Calculated properties

We ran HSE06 on Fe substituting for Al in BaAl2O4 (space group P6322) (25% Fe) and found that its theoretical widest gap near the Fermi level is 4.725 eV, its theoretical gap between filled and empty levels is 4.725 eV, its net spin moment of the cell is 5 μB and its largest spin moment on one atom is 4.097 μB. In experiments on BaAl2O4 (P63), the optical gap is 6.5 eV (roughly, at 10 K, by ultraviolet excitation spectroscopy, on a powder).
We ran HSE06 on cubic NbZn15Se16 (space group #217) (remark: doubtful: the moment doesn't fit the electron count, so bands are partly filled on this k-mesh) and found that its theoretical widest gap near the Fermi level is 1.369 eV, its theoretical gap between filled and empty levels is 0.000 eV and its largest spin moment on one atom is 0.977 μB.
When breyite (monocalcium silicate) is calculated with HSE06, the theoretical widest gap near the Fermi level is 6.557 eV and the theoretical gap between filled and empty levels is 6.557 eV.
When Cl_S (site 3 of 5) in monoclinic Cd5ZnS5Te (space group #8) (1 out of 15) is calculated with HSE06, the theoretical widest gap near the Fermi level is 1.221 eV and the theoretical gap between filled and empty levels is 0.000 eV.
We ran DD-r²SCANH on trigonal CaInGaF6 (space group #149) and found that its theoretical widest gap near the Fermi level is 6.711 eV and its theoretical gap between filled and empty levels is 6.711 eV.
When a neutral Au vacancy in Li7AuN2 (space group Cmmm) (40-atom cell) is calculated with HSE06, the theoretical widest gap near the Fermi level is 0.762 eV, the theoretical gap between filled and empty levels is 0.316 eV, the net spin moment of the cell is 1 μB and the largest spin moment on one atom is 0.016 μB.
We ran HSE06 on neutral S_Cu in tetragonal Sr2Cu2SSeF2 (space group #99) (32 atoms/cell) and found that its theoretical widest gap near the Fermi level is 1.933 eV, its theoretical gap between filled and empty levels is 0.268 eV, its net spin moment of the cell is 1 μB and its largest spin moment on one atom is 0.219 μB.
When Al substituting for Ga in In2Ga2P3As (space group Fmm2) (1 in 8) is calculated with HSE06, the theoretical widest gap near the Fermi level is 1.510 eV and the theoretical gap between filled and empty levels is 1.510 eV.
When Te substituting for P (site 10 of 10) in SrSi7P10 (space group P1) (2.5% Te) is calculated with HSE06, the theoretical widest gap near the Fermi level is 1.233 eV and the theoretical gap between filled and empty levels is 0.000 eV.
When neutral H_i in trigonal NaCaYF6 (space group #143) (27 atoms/cell) is calculated with GGA-PBEsol, the theoretical widest gap near the Fermi level is 3.138 eV and the theoretical gap between filled and empty levels is 3.138 eV.
When rhombohedral strontium hafnium oxide (space group #148) is calculated with mBJ, the theoretical widest gap near the Fermi level is 6.887 eV and the theoretical gap between filled and empty levels is 6.887 eV. In experiments on SrHfO3 (cubic perovskite, Pm-3m), the band gap is 6.1 eV.
When As_N in rhombohedral Ga3AlN3P (space group #160) (1 out of 12) is calculated with HISS (remark: doubtful), the theoretical widest gap near the Fermi level is 0.873 eV.
When neutral V_Zn (site 2 of 5) in monoclinic CdZn5O6 (space group #8) (24 atoms/cell) is calculated with TASK, the theoretical widest gap near the Fermi level is 1.879 eV and the theoretical gap between filled and empty levels is 0.000 eV.
When Te_As (site 1 of 3) in orthorhombic Ga8PAs7 (space group #42) (1 out of 21) is calculated with r²SCAN, the theoretical widest gap near the Fermi level is 0.997 eV and the theoretical gap between filled and empty levels is 0.000 eV.
When P_S (1-fold site) in tetragonal Bi2OS2 (space group #129) (x_P = 5%) is calculated with DD-RSH-CAM (remark: doubtful), the theoretical widest gap near the Fermi level is 0.758 eV. In the lab, undoped Bi2OS2 (tetragonal layered, CeOBiS2 type, P4/nmm) shows a band gap of 0.99 eV (powder, diffuse reflectance).
We ran r²SCAN on neutral Cu_i in hexagonal titanium orthosilicate (space group #186) (36 atoms/cell) and found that its theoretical widest gap near the Fermi level is 1.010 eV and its theoretical gap between filled and empty levels is 1.010 eV.
When neutral V_Cl in triclinic CuIn2Se3Cl (space group #1) (35 atoms/cell) is calculated with HSE06, the theoretical widest gap near the Fermi level is 1.485 eV, the theoretical gap between filled and empty levels is 0.283 eV, the net spin moment of the cell is 1 μB and the largest spin moment on one atom is 0.288 μB.
When tetragonal yttrium vanadate (space group #141) is calculated with LDA, the theoretical widest gap near the Fermi level is 2.870 eV and the theoretical gap between filled and empty levels is 2.870 eV. Experimentally, it has a band gap of 3.8 eV (zircon, single crystal, optical absorption and reflectance).
When rhombohedral Na2InBiI6 (space group #146) is calculated with RS-DDH, the theoretical widest gap near the Fermi level is 2.655 eV and the theoretical gap between filled and empty levels is 2.655 eV.
We ran BLYP+U on ilmenite-type zinc tin trioxide (space group #148) and found that its theoretical widest gap near the Fermi level is 1.964 eV and its theoretical gap between filled and empty levels is 1.964 eV. In the lab, it shows a band gap of 3.7 eV (powder, optical absorption).
When Re_Ta in beta-TaNO (space group #14) (1 out of 8) is calculated with HSE06, the theoretical widest gap near the Fermi level is 1.848 eV, the theoretical gap between filled and empty levels is 1.848 eV, the net spin moment of the cell is 2 μB and the largest spin moment on one atom is 1.634 μB. As measured, undoped TaNO (P21/c) has a band gap of 2.5 eV (approximate value).
When trigonal RbScS2O8 (space group #147) is calculated with HSE06, the theoretical widest gap near the Fermi level is 6.228 eV and the theoretical gap between filled and empty levels is 6.228 eV.
We ran LDA on triclinic Ge5Si (space group #2) and found that its theoretical widest gap near the Fermi level is 0.239 eV and its theoretical gap between filled and empty levels is 0.239 eV.
When N_O (6-fold site) in tetragonal Na6S2O9 (space group #139) (1 out of 18) is calculated with HSE06 (remark: doubtful), the theoretical widest gap near the Fermi level is 1.980 eV.